Task: estimate the DFT (r2SCAN) result for β-MoB [Cmcm].
Answer: compression modulus 324 GPa
Experimentally, MoB (I41/amd) has a bulk modulus of 311 GPa (powder, angle-dispersive X-ray diffraction in a diamond anvil cell).

Q: What does DFT (r2SCAN) give for L12 TaRh3 [Pm-3m]?
A: The compression modulus is 287 GPa.

Q: What does DFT (r2SCAN) give for orthorhombic FePt5 [Cmmm]?
A: The compression modulus is 253 GPa.

Task: estimate the DFT (r2SCAN) result for monoclinic K2SrCd2O4 [C2/m].
Answer: compression modulus 50 GPa

Q: What does r²SCAN+rVV10 give for tetragonal Al2CTe [I-42d]?
A: The compression modulus is 98 GPa.

Q: What does DFT (r2SCAN) give for alpha-Ta3Ge?
A: The compression modulus is 211 GPa.

Task: estimate the r²SCAN+U result for orthorhombic Sr2GdCu3O7 [Pmmm].
Answer: compression modulus 136 GPa

Task: estimate the r²SCAN+rVV10 result for rhombohedral Li5Zr3Se8 [R-3m].
Answer: compression modulus 51 GPa

Q: What does DFT (r2SCAN) give for ThCr2Si2-type SrCo2Si2?
A: The compression modulus is 82 GPa.

Q: What does DFT (r2SCAN) give for rhombohedral DyUN2 [R-3m]?
A: The compression modulus is 181 GPa.

Q: What does DFT (r2SCAN) give for cubic Hf3TiC4 [Pm-3m]?
A: The compression modulus is 245 GPa.

Task: estimate the DFT (r2SCAN) result for tetragonal Cs3SiF7 [P4/mbm].
Answer: compression modulus 28 GPa